{"formula": "C6H6N2O4S", "sg": "Cc", "case": "+0.75% shear strain between [001] and [010]", "xc": "HSE06+D3", "mean distance to the closest neighbouring atom [Å]": 1.179, "shortest center-to-vertex distance in the O coordination polyhedron [Å]": 1.223, "longest O bond length in the first coordination shell [Å]": 1.425}
{"formula": "MnAlBSnO6", "sg": "R3", "xc": "PBEsol", "remark": "doubtful", "directionally averaged hole effective mass (harmonic mean) [m_0]": 2.902}
{"formula": "ZrPt7 intermetallic", "sg": "Fm-3m", "case": "+1.5% uniaxial strain along [111]", "xc": "v2-sregTM", "DOS within ~0.2 eV of EF [states/eV per atom]": 0.991}
{"formula": "NaLi2AcSb2 (sodium lithium actinium antimonide)", "sg": "P-3m1", "xc": "PBEsol", "remark": "without LO-TO splitting", "highest Γ-point phonon frequency [cm-1]": 336}
{"formula": "ordered Ge2.5Si2.5C2", "sg": "R3m", "case": "at 6 GPa", "xc": "r2SCAN", "DOS within ~0.4 eV of EF [states/eV per atom]": 0.170}
{"formula": "WNi3AlGa", "sg": "P4mm", "xc": "MS-PBEl", "DOS within ~0.2 eV of EF [states/eV per atom]": 0.614}
{"formula": "Lu2OS2", "sg": "P21/c", "xc": "PET-MAD-S 1.6 (machine-learned potential)", "atomic volume [Å3/atom]": 18}
{"formula": "Co3C (cobalt carbide)", "sg": "R-3c", "xc": "MVS", "computed band gap [eV]": 0.0}
{"formula": "Ge3P4", "sg": "P-43m", "xc": "PBEsol+D3", "formation enthalpy [eV atom⁻¹]": 0.0}
{"formula": "RuAl2 intermetallic", "sg": "I4/mmm", "case": "+2% uniaxial strain along [110]", "xc": "PET-OMAD-S+D3(BJ) (machine-learned potential)", "energy relative to the unstrained structure [meV atom⁻¹]": 4.709, "uniaxial tensile stress (negative in compression) [GPa]": 5.527}
{"formula": "ordered CuIn0.5Al0.5O2", "sg": "P2/m", "xc": "PBEsol", "S-wave velocity of the polycrystalline material [km s⁻¹]": 3.051, "elastic Debye temperature θD [K]": 448.8}
{"formula": "Cs2YScSe4", "sg": "P-3m1", "xc": "LDA", "CBM effective mass [m_0]": 0.60}
{"formula": "InBN2", "sg": "P-6m2", "xc": "r²SCAN+rVV10", "volumetric mass density [g/cm3]": 4.245, "mean distance to the closest neighbouring atom [Å]": 1.865, "lattice constant a [Å]": 3.229, "average distance from the In site to its 3 nearest neighbors [Å]": 1.865}
{"formula": "Al4NP2Sb", "sg": "P3m1", "xc": "AM05", "remark": "doubtful: it includes the strain energy of another functional's geometry", "formation enthalpy [eV atom⁻¹]": -0.3}
{"formula": "C5H4Br2OS2", "sg": "C2/c", "case": "at 2 GPa", "xc": "r²SCAN+D3(BJ)", "atomic volume [Å3/atom]": 13, "experimental value": "C5H4Br2OS2 (C2/c) at ambient pressure: volume 15.00 Å³/atom (100 K, diffraction)"}
{"formula": "AlMo5W3 intermetallic", "sg": "Imm2", "xc": "EAM (force field)", "remark": "without LO-TO splitting", "highest Γ-point phonon frequency [cm-1]": 293}
{"formula": "Rb2AsSiH", "sg": "P21/m", "xc": "r2SCAN", "volumetric mass density [g/cm3]": 3.295, "mean distance to the closest neighbouring atom [Å]": 2.244, "lattice constant a [Å]": 6.637, "lattice parameter b [Å]": 3.891, "cell length c [Å]": 10.93, "β angle of the conventional unit cell [degrees]": 101.0}
{"formula": "TaPt6Pb intermetallic", "sg": "P4/mmm", "xc": "PBEsol", "atomic volume [Å3/atom]": 16}
{"formula": "BaAg2VTeS2Se", "sg": "P1", "case": "on the lattice of BaAg2HfTeS2Se", "xc": "r2SCAN", "DOS within ~0.2 eV of EF [states/eV per atom]": 0.306, "spin polarization ratio near the Fermi energy [%]": 100, "largest local magnetic moment (spin contribution) [μ_B]": 1.179}
{"formula": "Na2InBiI6", "sg": "R3", "case": "+1% biaxial strain in the (0001) plane", "xc": "LDA", "remark": "doubtful", "CBM effective mass [m_0]": 0.62}
{"formula": "ZnTiP2O8", "sg": "C2/m", "xc": "MACE-MPA-0 (machine-learned potential)", "formation enthalpy [eV atom⁻¹]": -2.5}
{"formula": "Hg3SeTe2", "sg": "Cc", "xc": "r2SCAN", "volumetric mass density [g/cm3]": 7.729, "mean distance to the closest neighbouring atom [Å]": 2.743, "lattice constant a [Å]": 7.894, "lattice parameter b [Å]": 13.69, "cell length c [Å]": 7.892, "β angle of the conventional unit cell [degrees]": 109.4}
{"formula": "Li2CdTe2 (lithium cadmium telluride)", "sg": "P21/m", "xc": "GW (G₀W₀@HSE06)", "computed minimum vertical band gap [eV]": 1.743}
{"formula": "SrAg6As2 (strontium silver arsenide)", "sg": "P4/mmm", "case": "at 6 GPa", "xc": "PBEsol", "DOS within ~0.2 eV of EF [states/eV per atom]": 0.342}
{"formula": "C3H6S", "sg": "P21/c", "xc": "rVV10", "minimum optical phonon frequency ω_min at the Γ point (imaginary modes negative) [cm-1]": 48.87}
{"formula": "Pt2CuAl intermetallic", "sg": "P2/m", "xc": "WC", "computed band gap [eV]": 0.0}
{"formula": "cubic perovskite SrSiO3", "case": "-1.5% biaxial strain in the (001) plane, other dimensions held", "xc": "PET-OMAD-S (machine-learned potential)", "energy relative to the unstrained structure [meV atom⁻¹]": 7.115, "average in-plane normal stress (+ tensile, − compressive) [GPa]": -8.125}
{"formula": "YLu2TaO7 (yttrium lutetium tantalum oxide)", "sg": "Cmcm", "case": "+2.25% biaxial strain in the (001) plane", "xc": "HSE06", "lattice constant a [Å]": 7.519, "lattice parameter b [Å]": 10.61, "cell length c [Å]": 7.320, "volumetric mass density [g/cm3]": 8.324, "mean distance to the closest neighbouring atom [Å]": 2.093, "shortest center-to-vertex distance in the Y coordination polyhedron [Å]": 2.295}
{"formula": "FeCoPtNi intermetallic", "sg": "Pmmm", "case": "+1.5% uniaxial strain along [010], other dimensions held", "xc": "PBEsol", "mean distance to the closest neighbouring atom [Å]": 2.562, "shortest center-to-vertex distance in the Fe coordination polyhedron [Å]": 2.562, "longest Fe bond length in the first coordination shell [Å]": 2.597}
{"formula": "LaV2", "sg": "P6/mmm", "xc": "r2SCAN", "remark": "not the ground state; doubtful", "DOS within ~0.2 eV of EF [states/eV per atom]": 1.723, "mean magnitude of the group velocity on the Fermi surface [10⁵ m/s]": 2.556}
{"formula": "BaCr2O5", "sg": "Pmmn", "xc": "HSE06", "computed minimum vertical band gap [eV]": 2.865, "largest local magnetic moment (spin contribution) [μ_B]": 1.632}
{"formula": "ordered Ba0.5Sr0.5ZrO3", "sg": "Pmm2", "xc": "PBEsol", "elastic Debye temperature θD [K]": 513.9}